Crystal	Space group	experiment	Theory	Cell volume per atom [Å³ per atom]
orthorhombic CsTaO3	Pbcm	-	PBE0	22
rhombohedral RbPbF3	R3c	-	r2SCAN+rVV10	20
monoclinic La2Si2P5H	P2_1	-	DFT-r2SCAN	21
cubic Ba2HgGe	Fm-3m	-	r2SCAN+rVV10	34
Li4Be2P2S	P-3m1	-	HSE06+D3	13
monoclinic Ba2SrCa2Ge2N6	C2/c	-	r2SCANh	17
orthorhombic Li2Ge2S5	Pmm2	-	r2SCAN+rVV10	21
trigonal Y4Te2Se3	P-3m1	-	vdW-DF3-opt2	27
hexagonal Mg3Al4C4S	P6_3/mmc	-	DFT-r2SCAN	12
triclinic Si3As4O12	P1	-	DFT-r2SCAN	15
orthorhombic MgGeN2	Pca2_1	-	r2SCAN+rVV10	12
monoclinic MgAl2SiN4	P2_1	-	r2SCAN+rVV10	10
CdSb2Br2	R-3m	-	r2SCAN+D4	33
cubic In3TaSe4	I-43m	-	r2SCAN+rVV10	29
Rb2O	P-3m1	Rb2O (Fm-3m): volume 25.52 Å³/atom (diffraction)	optB86b-vdW	29
orthorhombic YNi2InO7	Imma	-	r2SCAN+U	10
tetragonal HfRu2Ir2Ga3	P-4m2	-	r2SCAN+rVV10	14
MoO3	Amm2	MoO3 (Pnma): volume 12.69 Å³/atom (diffraction)	r2SCAN+rVV10	14
triclinic CeHf7O16	P1	-	DFT-r2SCAN	11
rhombohedral Y4ZrN3Cl4	R-3m	-	r2SCAN+D4	19
triclinic KBaSr2Bi4O12	P1	-	DFT-r2SCAN	16
orthorhombic Ba8Sr2Mg2Al2OsTa2W3O30	Immm	-	r2SCAN+U	13
trigonal CaMn2Nb3O9	P3c1	-	DFT-r2SCAN	12
monoclinic ordered Ga0.25Al0.75N	Cm	-	DFT-r2SCAN	11